DFT results

Ba2As [I4/mmm, No. 139] by DFT-r2SCAN → average volume per atom 38.0 Å³ per atom [experiment: volume = 38.07 Å³/atom (diffraction)]
GaAg2 [P-62m, No. 189] by DFT-r2SCAN → average volume per atom 16.8 Å³ per atom
Ba3NiO5 [I4/mcm] by DFT-r2SCAN → largest atomic magnetic moment 1.93 μB, Js 0.30 T, abs(P(EF)) 100 %, E(lowest non-FM order) − E(FM) 7 meV per magnetic atom
Li3LuBr6 [C2] by DFT-r2SCAN → D_calc 4.30 g cm⁻³, signed distance to the hull of all other phases (positive above) 6 meV per atom, cohesion energy 3.58 eV atom⁻¹
monoclinic BiSrO3, S interstitial defect by DFT-r2SCAN → S–host binding energy for a single guest atom 0.04 eV, relaxation volume of one S interstitial 61.5 Å^3
silver tetrathioarsenate [Pmn21, No. 31] by DD-RSH-CAM with spin-orbit coupling → calculated band gap Eg 2.04 eV
CdMg2Te3 [Cc, No. 9] by DFT-r2SCAN → D_calc 4.40 g cm⁻³, signed distance to the hull of all other phases (positive above) 2 meV per atom, cohesion energy 2.78 eV atom⁻¹
Na3BN2 [P21/c, No. 14], element: Na, temperature: 600, vacancies: 2 by PET-MAD, by classical dynamics → log₁₀ of the sodium self-diffusion coefficient (or its upper limit) from molecular dynamics with a universal machine-learning potential at 600 K with 2% of Na sites vacant -7.27 cm²/s, log₁₀ Na-ion conductivity (or upper bound) at 600 K with 2% Na vacancies from MD with a universal interatomic potential -1.84 S/cm, activation energy for Na diffusion with 2% Na vacancies from MD with a universal potential 0.42 eV